DFT results

According to vdW-DF-C09, Pb3ZrTi2O9 [#25] (+2% equibiaxial strain in (010)) has a hole mass (harmonic mean over directions) of 0.488 m_e, an energy relative to the unstrained cell of 6.473 meV/atom and a mean in-plane stress, positive in tension of 3.696 GPa.
According to DFT (PBE), ordered PbSe0.25S0.25Te0.5 [#123] (remark: doubtful: the gap is so narrow that the bands may be crossed or inverted) has a calculated smallest direct gap of 0.045 eV.
At the DFT (PBEsol) level, zincblende cadmium telluride (+1% [111] uniaxial strain) shows an energy relative to the unstrained cell of 0.457 meV/atom and a uniaxial stress, positive in tension of 0.519 GPa.
At the DFT (PBE) level, ordered Hf0.6Zr0.4N [#166] (remark: doubtful: it includes the strain energy of another functional's geometry) shows a formation energy of -1.74 eV per atom.
At the r2SCAN meta-GGA level, a freestanding sheet of CeLaTe6 (remark: doubtful) shows a density of states within about 0.2 eV of the Fermi level of 0.330 states/eV per atom, a spin polarisation near the Fermi level of 43.78 % and a largest spin moment on one atom of 0.874 μB.
According to GFN1-xTB (tight binding), ordered W0.25Mo0.75SSe [#156] (+1.2% equibiaxial strain in (0001)) (remark: doubtful: it relaxed to a cell whose proportions differ from the given one's by over 8%) has a volume of 19.0 Å³ per atom.
At the MACE-MPA-0 (machine-learned potential) level, Mg3Y2Sb4 [#215] shows a formation energy of -0.45 eV per atom.
At the DFT (PBEsol) level, Si6C [#160] (uniaxially strained by -2.25% along [11-20], zero transverse strain) shows a density of states within about 0.4 eV of the Fermi level of 0.129 states/eV per atom, an energy relative to the unstrained cell of 4.395 meV/atom and a uniaxial stress, positive in tension of -3.667 GPa.
At the GFN1-xTB (tight binding) level, Ge3Sn [P3m1] shows a volume of 26.2 Å³ per atom.
At the DFT-LDA level, rocksalt calcium selenide [#225] (+2.25% [001]/[110] shear strain) shows a calculated smallest direct gap of 2.840 eV. In the lab, unstrained CaSe (Fm-3m) shows a smallest direct gap of 4.9 eV.
At the PET-MAD-S 1.6 (machine-learned potential) level, a freestanding sheet of cadmium fluoride shows a formation energy of -2.36 eV per atom.
At the DFT (PBEsol) level, In3Al4P3As4 [R3m] shows a volume of 24.0 Å³ per atom.
According to HSE06@PBE, W2MoO9 [#65] (+3.6% biaxial strain parallel to (001), zero out-of-plane strain) has a calculated smallest direct gap of 2.260 eV.
At the PBE+D3(BJ) level, orthorhombic tungsten ditelluride shows a longest distance from Te to its first shell of neighbours of 2.814 Å.
According to SevenNet-l3i5 (machine-learned potential), rocksalt tin monosulfide has a shear modulus (Hill average) of 21.99 GPa, a Young's modulus (Hill average) of 58.58 GPa, an elastic constant C11 of 123.3 GPa, an elastic constant C12 of 25.55 GPa, an elastic constant C44 of 12.02 GPa and a Poisson's ratio (Hill average) of 0.332. In experiments on SnS (Pnma), the shear modulus is 23.11 GPa (polycrystal, 97% dense, ultrasonic speeds), the Young's modulus is 39.6 GPa (ultrasonic pulse echo) and the Poisson's ratio is 0.37 (ultrasonic pulse echo).
According to DFT (PBE), MgIn2O4 [I4/mmm] has a density of 6.285 g/cm³, a mean distance to the nearest neighbour of 1.977 Å, a lattice constant a of 3.847 Å, a lattice constant c of 11.35 Å and a mean distance from the In site to its 9 nearest neighbours of 2.556 Å.
According to DFT (PBE), Mn3Pd5Ni6As7 [#174] has a formation energy of -0.25 eV per atom.
At the DFT (PBE) level, rutile-type magnesium fluoride (-1.5% equibiaxial strain in (001)) shows a lowest optical phonon at the zone centre (negative if imaginary) of 81.11 cm⁻¹ and a mean electronic relative permittivity of 1.977. Experimentally, unstrained MgF2 (rutile, P42/mnm) has an electronic permittivity of 1.91.
According to DFT (PBEsol), LuIn2Ga [#123] has a bulk modulus of 69 GPa.
According to DFT (PBE), CdHg2ZnTe4 [Pmm2] (+2.4% uniaxial strain along [001], other dimensions held) has an energy relative to the unstrained cell of 2.750 meV/atom and a uniaxial stress, positive in tension of 1.124 GPa.
According to DFT (PBEsol), Si4CGe3 [#38] has a volume of 18.3 Å³ per atom.
According to DFT (PBEsol), γ′-NbCo3 has a Poisson's ratio (Hill average) of 0.263, a longitudinal speed of sound in a polycrystal of 6.878 km/s, a transverse speed of sound in a polycrystal of 3.903 km/s and an elastic Debye temperature of 572.3 K.
At the HSE06@PBE level, InGaAlN3 [Cm] (-1.2% biaxial strain in the (010) plane) shows a calculated smallest direct gap of 2.429 eV.
According to DFT (PBE), Hf4Co7Ge6 [Im-3m] (+1.5% biaxial strain in the (110) plane) has a density of states within about 0.4 eV of the Fermi level of 0.498 states/eV per atom and an energy relative to the unstrained cell of 6.302 meV/atom.
According to DFT (PBE), ordered Ta0.5Nb0.5As0.5P0.5 [#44] (+0.8% equibiaxial strain in (001)) (remark: doubtful) has a mean Fermi velocity of 3.166 10⁵ m/s.
According to r2SCAN meta-GGA, L10 TiGa [P4/mmm] (remark: without LO-TO splitting) has a highest zone-center phonon of 273 cm⁻¹.
At the DFT (PBEsol) level, a freestanding sheet of ordered Hf0.75Zr0.25Se2 (+6% uniaxial strain along the shortest lattice vector) shows a calculated smallest direct gap of 0.601 eV.
At the PBE+D3(BJ) level, ordered TaTe0.25Se1.75 [#156] shows a formation energy of -0.75 eV per atom.
According to MACE-MPA-0 (machine-learned potential), Fe5Co3Pt2 [P4/mmm] has a bulk modulus of 201 GPa.
According to PBE+U, Eu2NiGa12 [#125] has a formation energy of -0.35 eV per atom.
At the r2SCAN meta-GGA level, cesium germanium bromide [#221] (in the CsSnBr3 lattice) shows a mean distance to the nearest neighbour of 3.151 Å and a mean distance from the Ge site to its 6 nearest neighbours of 2.910 Å.
At the DFT (PBEsol) level, titanium monosilicide [#65] (+1.5% equibiaxial strain in (001)) (remark: without LO-TO splitting) shows a highest zone-center phonon of 361 cm⁻¹.